DFT results

wulfenite (lead molybdenum oxide) (I41/a), pH: 5 9, window: concentration by a Pourbaix diagram (r2SCAN, with tabulated energies of ions and oxides) -> worst-case driving force for decomposition in water (5 ≤ pH ≤ 9, 0.6 to 1 V) 0.00 eV atom⁻¹, worst-case fractional loss of atoms other than oxygen and hydrogen by dissolution or gas release in the window pH 5 to 9, 0.6 to 1 V 0.0 %, volume of solid oxygen-containing products normalised to the starting compound's volume, at its greatest Pourbaix instability between pH 5 and 9 and between 0.6 and 1 V 0.0, log10 of maximum solubility in mol/kg over pH 5 to 9 and 0.6 to 1 V -7.8